DFT results

Formula, Symmetry, System, Theory, Remark, Result, experiment
ScInN2, P3m1, -, DFT (PBE), -, c33 162.4 GPa; c44 47.07 GPa; Poisson's ratio from the Hill-averaged bulk and shear moduli 0.335; longitudinal sound speed in the polycrystalline material 6.159 km s⁻¹; polycrystalline shear wave velocity 3.066 km s⁻¹; Debye temperature derived from elastic moduli 412.6 K, -
Ti4V4CN7, Amm2, -, MACE-MPA-0 (machine-learned potential), -, Voigt–Reuss–Hill shear modulus 140.6 GPa; E_VRH 358.2 GPa; Poisson's ratio from the Hill-averaged bulk and shear moduli 0.274; longitudinal sound speed in the polycrystalline material 8.842 km s⁻¹; polycrystalline shear wave velocity 4.933 km s⁻¹; Debye temperature derived from elastic moduli 783.8 K, -
zinc-blende magnesium sulfide, -, "ε_[111] = +1.5%, uniaxial", SCAN, -, energy difference ΔE with respect to the unstrained lattice 1.340 meV atom⁻¹; uniaxial stress (tension positive) 1.299 GPa, -
CdHgTe2, P3m1, -, DFT (PBEsol), doubtful, Voigt–Reuss–Hill shear modulus 12.40 GPa; E_VRH 33.83 GPa; c11 58.90 GPa; c12 36.99 GPa; c13 27.48 GPa; c33 71.11 GPa, -
TiMoRe2, Fm-3m, (110) in-plane biaxial strain of -2%, PET-OMat-S (machine-learned potential), -, volume per atom 14.9 Å^3/atom, -
CuInAl4S8, R3m, (11-20) in-plane biaxial strain of -1.5%, DFT (PBE), -, computed minimum direct band gap 1.087 eV, -
hexagonal-diamond germanium, P63/mmc, P = 4.5 GPa, GFN1-xTB (tight binding), without LO-TO splitting, highest-frequency Γ mode without LO–TO splitting 256 cm-1, "Ge (4-layer polytype, P63/mmc) at ambient pressure: highest zone-centre phonon = 299 cm⁻¹ (powder, Raman)"
WMoN2, P63/mmc, -, PET-MAD-S 1.6 (machine-learned potential), -, Voigt–Reuss–Hill shear modulus 169.4 GPa; E_VRH 427.5 GPa; c11 489.6 GPa; c12 215.7 GPa; c13 171.3 GPa; c33 596.6 GPa, -
stishovite (silica), -, -, DFT (PBEsol), -, total-energy difference E − E_P3221 59.10 meV atom⁻¹, -
Ho3Fe6Sn5, Immm, -, DFT (PBE), -, E_f -0.28 eV atom⁻¹, -
cubic lanthanum dihydride, -, initial space group I4/mmm, PW91, -, E_f -0.65 eV atom⁻¹, formation enthalpy = -208 kJ/mol (298 K)
SnSbF, P-6m2, P = 4 GPa, LDA (VWN), -, D(E) averaged from about 0.2 eV below to about 0.2 eV above EF 0.451 states/eV per atom; mean Fermi velocity ⟨vF⟩ 7.260 10⁵ m/s, -
PbCdS2, R-3m, -, DFT (PBEsol), -, volume per atom 22.6 Å^3/atom, -
GeSi2O6, C222, (001) in-plane biaxial strain of +1.6%, DFT (r2SCAN), -, computed bandgap 5.35 eV, -
zinc-blende germanium carbide, F-43m, "ε = +3.6% along [111], all other strain components zero", HSE06+D3(BJ)-ATM, -, computed bandgap 2.28 eV, -
zinc-blende indium phosphide, F-43m, (110) in-plane biaxial strain of +2.4%, Vashishta (force field), -, energy difference ΔE with respect to the unstrained lattice 11.04 meV atom⁻¹; average in-plane stress (tensile positive) 2.835 GPa, -
ZrTi7Si8, Pmmm, "ε = +2% along [100], all other strain components zero", MACE-MPA-0 (machine-learned potential), -, energy difference ΔE with respect to the unstrained lattice 1.657 meV atom⁻¹; uniaxial stress (tension positive) 1.759 GPa, -
LiNbO3-type magnesium metasilicate, -, "ε_[1-100] = -2.4%, uniaxial", DFT (r2SCAN), without LO-TO splitting, highest-frequency Γ mode without LO–TO splitting 873 cm-1, "unstrained MgSiO3 (R-3): highest zone-centre phonon = 802 cm⁻¹ (powder, 293 K, Raman spectroscopy)"
SnMgSeTe, P3m1, -, GW (G0W0@PBE), -, computed minimum direct band gap 0.608 eV, -
L10 NiFe, -, -, SevenNet-0 (machine-learned potential), -, volume per atom 11.3 Å^3/atom, volume = 11.49 Å³/atom (diffraction)
Ta6SnGe, Pm-3, -, DFT (PBEsol), -, E_f -0.12 eV atom⁻¹, -
NaAgB2Se4, I422, at 8 GPa, DFT (PBEsol), -, volume per atom 16.1 Å^3/atom, -
GeSiO4, C2, "ε_[001] = +4.5%, uniaxial", DFT (PBE), -, computed minimum direct band gap 4.592 eV, -
scandium niobate, P-4m2, -, DFT (PBEsol), without LO-TO splitting, highest-frequency Γ mode without LO–TO splitting 659 cm-1, -